We ran MS2 on NiAl6 (R-3m) (-3.6% biaxial strain in the (0001) plane) and found that its calculated band gap is 0.00 eV.
We ran GLLB-SC on Li9P2N (R-3m) ((10-10) biaxial strain, ε = -3%) and found that its calculated band gap is 2.45 eV.
We ran PBE on Y2ScAlN4 (P2/m) (at 6 GPa) and found that its calculated band gap is 0.20 eV.
We ran PBE on Ga2AlAsSb2 (Imm2) (remark: doubtful: the gap is so narrow that the bands may be crossed or inverted) and found that its calculated band gap is 0.03 eV.
Measurements on unstrained GaP (phase not stated) find a band gap of 2.26 eV (near room temperature). When GaP (R-3m) ((10-10) biaxial strain, ε = -1.6%) is calculated with HSE06@PBE, the calculated band gap is 1.46 eV.
When CsLuC2O6 (C2/c) (at 20 GPa) is calculated with HSE06@PBE, the calculated band gap is 6.75 eV.
We ran optB88-vdW on Mn3SnO (P-4m2) and found that its calculated band gap is 0.00 eV.
As measured, ZnTe (F-43m) has a band gap of 2.3 eV (300 K). We ran PBE0 on ZnTe (P63mc) and found that its calculated band gap is 2.99 eV.
When GaScO3 (R-3) (lattice fixed to that of GaAlO3) is calculated with PBE, the calculated band gap is 4.87 eV.
In the lab, unstrained Sr2MgMoO6 (I4/m) shows a band gap of 2.7 eV (powder, diffuse reflectance). When tetragonal Sr2MgMoO6 (uniaxial [100] strain of +2.4%, laterally clamped) is calculated with HSEsol, the calculated band gap is 3.49 eV.
When TaSi4C5 (P3m1) (+0.75% biaxial strain in the (0001) plane) is calculated with PBEsol, the calculated band gap is 0.00 eV.
We ran PW91 on Ag3Ni3Sn2 (R3m) and found that its calculated band gap is 0.00 eV.